First-principles data

r²SCAN+D3(BJ) predicts that AlGaS$_{3}$ (space group Cmc2$_{1}$) has a formation energy of -1.11 eV per atom.

Measurements on unstrained CoSi (P213) find a highest zone-centre phonon of 420 cm⁻¹ (single crystal, infrared reflectivity). hybrid DFT (HSE06) predicts that B2 CoSi (-2.25% (001) biaxial strain) (remark: without LO-TO splitting) has a highest zone-center phonon frequency of 300 cm⁻¹.

TM gives PtMn (space group P4/mmm) (+2.25% biaxial strain in the (110) plane) a net magnetic moment of 0.00 μB per atom.

As measured, ZnO (adamantine, P63mc) has an electron mobility of 200 cm²/(V s) (300 K, Hall mobility). PBEsol on HSE06 bands + spin-orbit coupling predicts that B3 ZnO has an electron mobility at 300 K (mean over directions) of 401.6 cm²/(V s), an electron mobility at 300 K (in the strained plane, on average) of 401.6 cm²/(V s) and an electron mobility at 300 K (normal to the strained plane) of 401.6 cm²/(V s).